Calculated properties

compound	symmetry	system	theory	remark	result	experimental value
(100) KMnP surface	P4/nmm	7.6 Å thick film	DFT-PBE	not the ground state	net magnetic moment 0.79 μB/atom	-
ScIn2GaO6	R3	-	WC	-	formation energy -2.16 eV/atom	-
TiTaAl₄	Amm2	-	PET-OMat-S (machine-learned potential)	-	volume 16.0 Å³/atom	-
(112̄0) ordered GaP₀.₅Sb₀.₅ surface	R3̄m	7.4 Å thick film	PET-OMat-S (machine-learned potential)	-	surface energy 0.43 J/m2	-
Cs2HfCl6	Fm-3m	(111) surface, 11.9 Å film	optB88-vdW	-	calculated band gap 4.32 eV	bulk Cs2HfCl6 (Fm-3m): optical gap 5.6 eV (powder, photoluminescence excitation maximum of the intrinsic 375 nm emission)
RuIr	R-3m	(11-20) surface, 8.1 Å film	revPBE	-	density of states within about 0.2 eV of the Fermi level 1.337 states/eV per atom	-
(100) polar orthorhombic HfO₂ surface	Pca2₁	10.5 Å thick film	DFT (LDA)	doubtful: it includes the strain energy of another functional's geometry	surface energy 1.91 J/m2	-
TaFe₂	P6₃/mmc	-	DFT-PBEsol	doubtful	density of states within about 0.4 eV of the Fermi level 1.271 states/eV per atom; spin polarisation near the Fermi level -0.23 %; largest spin moment on one atom 0.821 μB	-
(112̄0) ordered MgS₀.₅Te₀.₅ surface	P3m1	8.6 Å thick film	DFT-PBEsol	-	mean distance to the nearest neighbour 2.520 Å; distance between the film's outermost nuclei 7.439 Å; shortest distance between two atoms 2.346 Å	-
TaRu₃	Pm3̄m	neutral oxygen at an interstitial site (Oᵢ), supercell of 32 atoms	DFT-r2SCAN	-	density of states within about 0.4 eV of the Fermi level 0.905 states/eV per atom	-
AgCuO	P4322	(100) surface, 13.2 Å film	DFT-PBEsol	-	electron affinity 5.41 eV	-
HfTi₂N₃	P3̄m1	-	PET-MAD-S 1.6 (machine-learned potential)	-	lowest optical phonon at the zone centre (negative if imaginary) 129.7 cm⁻¹	-
(112̄0) Mg₂PBr surface	R3m	16.9 Å thick film	DFT-PBE	-	electron affinity 4.19 eV	-
TiSi5C6	P3m1	neutral C vacancy (site 5 of 6), 48-atom cell	DFT-PBEsol	-	mean outward shift of the defect site's first shell of neighbours 0.057 Å; largest shift of a host atom 0.062 Å	-
HfZr2TiO8	Pm	neutral H interstitial, 24-atom cell	DFT (LDA)	-	net spin moment of the cell 1 μB; largest spin moment on one atom 0.401 μB	-
SiS2	-	In substituting for Si in a sheet, 1 in 8	HSEsol	doubtful	electron affinity 6.79 eV	-